Simulation summary

r2SCAN predicts that Zn5HgSe3Te3 in P3m1 (at 1 GPa) has a volume of 26.2 Å³/atom. r2SCAN+rVV10 predicts that TaSn2CrO8 in Immm has a volume of 11.4 Å³/atom. PET-OMat-S (machine-learned potential) predicts that PdCeAs2 in P4/nmm has a lowest optical phonon at the zone centre (negative if imaginary) of 68.12 cm⁻¹. LDA gives AlGa3NAs3 in P3m1 a density of states within about 0.2 eV of the Fermi level of 0.078 states/eV per atom. PBEsol predicts that Sc2NaRbS4 in P-6m2 has an electron effective mass of 0.65 m_e. rev-vdW-DF2 gives Pt2HfS2Se4 in P3m1 (at a pressure of 1.5 GPa) a density of states within about 0.2 eV of the Fermi level of 0.116 states/eV per atom. PET-OMat-S (machine-learned potential) gives Zr2NbCr3N6 in P3m1 a lowest optical phonon at the zone centre (negative if imaginary) of 75.03 cm⁻¹. LDA gives La4TiPS2 in P2/m (remark: doubtful: differences from other cells or methods may come from unequal k-meshes, smearings or other settings) a largest spin moment on one atom of 1.619 μB. r2SCAN+D3(BJ) gives WNb3Se8 in P-6m2 a density of states within about 0.4 eV of the Fermi level of 0.562 states/eV per atom. PBEsol gives In2CuNi3 in P3m1 a theoretical band gap of 0.00 eV. DD-RSH-CAM predicts that LaFCl2 in R3m has a theoretical smallest direct gap of 7.796 eV. WC predicts that Ba2RhPdSn4 in Amm2 (at 1.5 GPa) has a density of states within about 0.2 eV of the Fermi level of 0.451 states/eV per atom. PBEsol predicts that GaInS3 in P6_1 (biaxial ε_∥ = +2%, (0001) plane) has a theoretical smallest direct gap of 2.076 eV. Experimentally, unstrained GaInS3 (P61) has a band gap of 2.73 eV (imaging spectroscopic ellipsometry). WC gives Fe2Si in P-62m (at a pressure of 3 GPa) a magnetic moment of 1.21 μB/atom. r2SCAN predicts that Ti4MnAu3 in P4/mmm has a volume of 16.0 Å³/atom. HSE06 predicts that Ge3Si3C2 in Pm ((001) in-plane biaxial strain of +1.5%, no out-of-plane cell relaxation) has a theoretical band gap of 0.00 eV. PBEsol predicts that Al2GaInP4 in R3m has a hole mass (harmonic mean over directions) of 0.288 m_e. LDA predicts that ZrCo5 in P6/mmm has a magnetic moment of 0.98 μB/atom. r2SCAN0 predicts that AuBi3O6 in P2/m has a theoretical smallest direct gap of 3.315 eV. LDA gives Ni2Pd4Cu3Sn3 in P3m1 a density of states within about 0.4 eV of the Fermi level of 0.500 states/eV per atom. PBEsol+D3(BJ) predicts that Al3In3P2As4 in P3m1 ((0001) in-plane biaxial strain of +1.5%, no out-of-plane cell relaxation) has an electron effective mass of 0.06 m_e. PET-MAD-S 1.6 (machine-learned potential) gives CaAuBi in P63mc (+3% biaxial strain in the (0001) plane) an energy relative to the unstrained cell of 17.31 meV/atom and a mean in-plane stress, positive in tension of 3.369 GPa. LDA gives Cs6OSe2 in P-3m1 (at 0.5 GPa) an electron effective mass of 0.29 m_e. AM05 predicts that Al5GaCo6 in Cmmm (remark: doubtful: it includes the strain energy of another functional's geometry) has a formation energy of -0.59 eV/atom.